Calculated properties

| compound | space group | system | functional | remark | result | measured |
|---|---|---|---|---|---|---|
| In2TiF6 | P-3m1 | - | DFT (PBEsol) | - | average volume per atom 15.8 Å3/atom | - |
| BiAs2SbSe2Te4 | Pm | - | B3LYP | - | computed band-gap energy 0.86 eV | - |
| Ag3BiO4 | I-42m | - | M06-2X | - | computed band-gap energy 2.81 eV | - |
| RhPt6Ag3 | P3m1 | - | DFT (PBEsol) | - | ΔE_f 0.03 eV atom⁻¹ | - |
| Ti3Pt2NiSi3 | P3m1 | +2% axial strain in the [11-20] direction | LAK | - | computed direct gap E_g,dir 1.431 eV | - |
| LTO La2NiO4 | - | - | PBEsol+DMFT | - | computed band-gap energy 1.95 eV | optical gap 4.0 eV (for charge-transfer excitations, at an unstated temperature) |
| C22H14N2 | P2_1/c | at p = 1 GPa | rVV10 | - | min. optical phonon freq. at Γ (imag. as negative) 44.32 cm⁻¹ | - |
| Ca3HfTiO7 | I4mm | at 8 GPa | DFT (PBEsol) | - | electron effective mass m* 0.61 m_e | - |
| Na3Mn2BiO6 | C2 | (001) in-plane biaxial strain of +0.75% | hybrid DFT (HSE06) | - | computed band-gap energy 2.32 eV | - |
| C20H10N2 | P-1 | at p = 4.5 GPa | non-SCC DFTB+LJ (tight binding) | - | computed band-gap energy 1.43 eV | - |
| ruthenium triiodide | C2/m | - | r2SCAN+rVV10 | - | magnetic moment 0.25 μB per atom | - |
| IrSbTe | Pmn2_1 | - | hybrid DFT (HSE06) | - | computed band-gap energy 0.42 eV | - |
| RbY2TlSe4 | P-6m2 | - | DFT (LDA) | doubtful: it includes the strain energy of another functional's geometry | ΔE_f -1.56 eV atom⁻¹ | - |
| AuAlSiO4 | I-4 | - | DFT (LDA) | - | electron effective mass m* 0.43 m_e | - |
| Sc2Ag | I4/mmm | - | DFT (PBEsol) | - | average volume per atom 21.1 Å3/atom | - |
| KMg2Zn2Bi3 | R-3m | - | DFT (r2SCAN) | - | average volume per atom 30.1 Å3/atom | - |
| Cs4CdZnGe2 | C2/m | - | DFT (r2SCAN) | - | unit-cell edge length a 8.162 Å; lattice constant b 11.69 Å; unit-cell edge length c 6.754 Å; calculated density 4.405 g/cm3; average nearest-neighbor distance ⟨d_NN⟩ 3.162 Å; lattice angle β of the conventional cell 90.43 degrees | - |
| Bi2CN2O2 | P-3m1 | (10-10) in-plane biaxial strain of +1.2% | DFT (PBEsol) | - | computed band-gap energy 1.98 eV | - |
| Ba3Si2Ge2 | Immm | - | PET-MAD-S 1.6 (machine-learned potential) | without LO-TO splitting | highest phonon wavenumber at q = 0 (without LO–TO splitting) 390 cm⁻¹ | - |
| δ-oxovanadium(V) phosphate | - | +2% axial strain in the [001] direction | WC | - | strain energy 2.600 meV/atom; uniaxial stress (tension positive) 3.344 GPa | - |
| CH7N7O4 | Pc | at p = 3 GPa | DD-r2SCANH | - | computed direct gap E_g,dir 5.368 eV | - |
| Li3AgLu4S8 | P-3m1 | - | DFT (PBEsol) | - | median optical transition energy 5.268 eV; direction-averaged hole mass m_h (harmonic mean) 0.413 m_e | - |
| YScGaN3 | Imm2 | - | r2SCAN+rVV10 | - | direction-averaged hole mass m_h (harmonic mean) 0.477 m_e | - |
| Bi4S3Te3 | Cm | - | rev-vdW-DF2 | doubtful: it relaxed to a cell whose proportions differ from the given one's by over 8% | computed band-gap energy 0.30 eV | Bi2Te1.5S1.5 (alloy, R-3m): band gap 0.2 eV (ARPES at 10-80 K) |
| LaNbVSi2C | P4/mmm | at p = 15 GPa | MACE-MPA-0 (machine-learned potential) | - | average volume per atom 15.4 Å3/atom | - |
| Sr4In2N | I4_1/amd | - | DFT (r2SCAN) | - | average volume per atom 30.1 Å3/atom | - |
| Pd5AuBi4 | Immm | - | DFT (PBEsol) | - | average volume per atom 20.7 Å3/atom | - |
| PtNi3Si4 | Cmc2_1 | +0.75% shear deformation between [100] and [010] | optB88-vdW | - | computed band-gap energy 0.00 eV | - |
| UPdBi2 | P4/nmm | - | LDA (VWN) | - | magnetic moment 0.00 μB per atom | - |
| CoAsO4 | C2/m | - | r2SCAN+rVV10 | - | average volume per atom 10.2 Å3/atom | - |
| CdZn3Se2Te2 | R3m | - | r2SCAN+rVV10 | - | direction-averaged hole mass m_h (harmonic mean) 0.250 m_e | - |
| La4Ru4AlGa | C2 | (100) in-plane biaxial strain of +1.2% | AM05 | - | electronic DOS in a window of about ±0.2 eV centered on the Fermi energy 0.500 states/eV per atom | - |